{"formula": "Li1 Ni3 O4", "sg": "No. 12", "xc": "r²SCAN+U", "crystal density [g/cm³]": 5.81, "energy relative to the most stable decomposition products [meV per atom]": 5}
{"formula": "K1 Sc1 Se2", "sg": "No. 166", "xc": "an optimally tuned hybrid with spin-orbit coupling", "calculated bandgap energy [eV]": 2.75}
{"formula": "F2 Sn1", "sg": "No. 31", "xc": "a learned potential, on a structure that the potential relaxed and DFT didn't", "MLIP-relaxed volume (no DFT relaxation) [Å³ per atom]": 16.84, "MLFF formation energy E_form of the MLFF-optimised structure without DFT re-optimisation [eV/atom]": -2.300, "ML-potential decomposition energy (negative if stable, structure relaxed by the potential and not by DFT) [meV per atom]": 67, "measured": "F2 Sn1 (P212121): volume = 18.11 Å³/atom (diffraction); F2 Sn1 (monoclinic, C2/c): formation enthalpy = -649 kJ/mol"}
{"formula": "As1 Ca1 H1 O4", "sg": "No. 1", "xc": "DFT (r2SCAN)", "max. thickness-shear k² [%]": 0.9, "maximum effective transverse piezoelectric coefficient e31,f [C/m²]": 0.15, "highest thin-film figure of merit for energy harvesting (e31,f²/ε) [GPa]": 0.3}
{"formula": "F7 Ge1 Hg1 Rb1", "sg": "No. 63", "xc": "DFT (r2SCAN)", "heat of formation [eV/atom]": -2.40}
{"formula": "Mo1 Zr7", "sg": "No. 229", "xc": "DFT-PBE", "crystal density [g/cm³]": 7.04, "energy relative to the most stable decomposition products [meV per atom]": 140, "cohesive energy (E_coh) [eV/atom]": 6.10, "electronic DOS g(EF) [per eV per atom]": 1.70}
{"formula": "MgTi2CN2", "sg": "P-3m1", "xc": "DFT (r2SCAN)", "modulus of rigidity [GPa]": 177.4, "modulus of elasticity in tension [GPa]": 423}
{"formula": "Cl4 Cu2 O2 U1", "sg": "No. 87", "xc": "r²SCAN+D4 with independent particles and HSE06's gap", "variation of the optical absorption onset with polarisation [eV]": 0.29}
{"formula": "F5 Lu1 Mg1", "sg": "No. 15", "xc": "DFT (r2SCAN)", "optical dielectric constant": 2.07, "lowest zone-center optical phonon frequency [cm-1]": 60, "highest zone-centre phonon wavenumber with the longitudinal-optical (LO) correction [cm-1]": 651}
{"formula": "Ge1 Hf1 Te4", "sg": "No. 31", "xc": "DFT (r2SCAN)", "heat of formation [eV/atom]": -0.52}
{"formula": "Ag2 H2 Pd1", "sg": "No. 164", "xc": "DFT-PBEsol", "Allen–Dynes logarithmic average frequency [meV]": 36.4, "London penetration depth λL in the clean limit [nm]": 34, "ξ_clean [nm]": 797, "relative width of the superconducting gap distribution on the Fermi surface [%]": 83, "twice the first moment of the Eliashberg function α²F(ω) [meV²]": 2133}
{"formula": "TiAl3-type HfGa₃", "xc": "linear response in PBEsol", "total EPC strength": 0.27}
{"formula": "Na1 Te2 Y1", "sg": "No. 166", "xc": "r²SCAN+rVV10", "heat of formation [eV/atom]": -1.58}
{"formula": "Ba1 In2 Sb2", "sg": "No. 160", "xc": "r²SCAN+rVV10", "heat of formation [eV/atom]": -0.64}
{"formula": "Cl1 In1 Te1", "sg": "No. 59", "xc": "optB86b-vdW", "volume [Å³ per atom]": 30.4}
{"formula": "Na1 O4 Pt3", "sg": "No. 223", "xc": "DFT (r2SCAN)", "heat of formation [eV/atom]": -0.91}